Computed values

At the PET-OMAD-S (machine-learned potential) level, Se₅Sn₄Zn in I4/mmm, no. 139 (at a pressure of 2 GPa) shows a cell volume per atom of 24.0 Å^3/atom.

According to r²SCAN, omeiite (As₂Os) in Pnnm, no. 58 has a cell volume per atom of 17.0 Å^3/atom. Experiment gives it a volume of 16.66 Å³/atom (298 K, diffraction).

According to PBE, CoFe in Cmmm, no. 65 has a net spin moment of 2.16 μB per atom. Measurements on CoFe (ordered CsCl type, Pm-3m) find a saturation moment per atom of 2.5 μB (298 K, atomically ordered, approximate value).

According to PBEsol, As₃Ga₃InSb in Amm2, no. 38 (shear strain of +3% between the [010] and [100] directions) has a lowest zone-center optical phonon frequency (negative if imaginary) of 43.51 cm^-1.

At the WC level, Mg₃O₂Se in P-3m1, no. 164 shows a C44 of 71.04 GPa, a Hill-averaged Poisson ratio of 0.298, a longitudinal wave velocity of the polycrystalline aggregate of 6.660 km s⁻¹, a shear sound speed (polycrystalline) of 3.572 km s⁻¹ and an elastic Debye temperature θ_D of 504.7 K.

At the PET-OMat-S (machine-learned potential) level, C₂GePb₃ in I-4m2, no. 119 shows a lowest zone-center optical phonon frequency (negative if imaginary) of 46.20 cm^-1.

According to PBE+D3(BJ), ordered Mg₀.₇₅Zn₀.₂₅O in Cmmm, no. 65 has a ΔH_f of -2.55 eV atom⁻¹.

According to GFN1-xTB (tight binding), ordered WS₁.₅Se₀.₅ in Cm, no. 8 (uniaxial strain ∥ [010]: -0.5%) has a cell volume per atom of 17.2 Å^3/atom.